DFT results

Within PBEsol, BaLiP [No. 189] (+2.4% biaxial strain parallel to (0001), zero out-of-plane strain) (remark: doubtful) is found to have a mean high-frequency relative permittivity of 9.047.
SrHgPBr [Pmm2] was studied in PBE+D3(BJ) (remark: doubtful), where its mean high-frequency relative permittivity equals 7.819 and its direction-averaged n(0) equals 2.796.
zincblende GaP [No. 216] (constrained to the AlP lattice) was studied in PBE, where its mean high-frequency relative permittivity equals 10.65, its direction-averaged n(0) equals 3.263 and its birefringence (n_e − n_o) equals 0.000. Measurements on unstrained GaP (F-43m) find a refractive index of 3.2 (optical region). Measurements on unstrained GaP (zincblende, F-43m) find an electronic permittivity of 9.03.
BaSe₃ [No. 113] (under uniaxial strain of +3% in the [100] direction) was studied in PBEsol (remark: doubtful), where its mean high-frequency relative permittivity equals 9.464 and its direction-averaged n(0) equals 3.076.
Within PBEsol, Pb2ZrTiO6 [I4mm] is found to have a mean high-frequency relative permittivity of 6.872, a direction-averaged n(0) of 2.622 and a birefringence (n_e − n_o) of -0.061. When PbZr0.5Ti0.5O3 (alloy, P4mm) is measured, the refractive index is 2.54 (film, ellipsometry at 633 nm). When PbZr0.5Ti0.5O3 (perovskite, P4mm) is measured, the electronic permittivity is 5.64 (film, spectroscopic ellipsometry).
Within PBEsol, Sn₃SiO₈ [No. 148] (ε_biax = +1.6% in the (0001) plane) (remark: doubtful) is found to have a mean high-frequency relative permittivity of 5.536 and a direction-averaged n(0) of 2.353.
Within PBE+D3(BJ), SbBr₃ [No. 12] is found to have a mean high-frequency relative permittivity of 5.247.
Within PBEsol, Ga2Al2P3As [Pm] (+1.2% biaxial strain in the (100) plane) (remark: doubtful) is found to have a mean high-frequency relative permittivity of 10.15 and a direction-averaged n(0) of 3.187.
KBr [No. 221] was studied in PBE+D3(BJ), where its mean high-frequency relative permittivity equals 2.909, its direction-averaged n(0) equals 1.705 and its birefringence (n_e − n_o) equals 0.000. Experiment gives KBr (Fm-3m) an electronic permittivity of 2.43. Experiment gives KBr (fcc, Fm-3m) a refractive index of 1.5594 (at 589 nm).
Within PBE, wurtzite GaN [P63mc] is found to have a mean high-frequency relative permittivity of 5.811 and a direction-averaged n(0) of 2.410. When it is measured, the electronic permittivity is 5.35 (hexagonal, 298 K) and the refractive index is 2.3 (wurtzite, infrared).
InGaAl2Sb4 [Pmm2] was studied in r²SCAN (remark: doubtful), where its mean high-frequency relative permittivity equals 12.38.
Within PBEsol, Ruddlesden-Popper Sr2HfO4 [I4/mmm] is found to have a mean high-frequency relative permittivity of 4.141, a direction-averaged n(0) of 2.035 and a birefringence (n_e − n_o) of 0.026.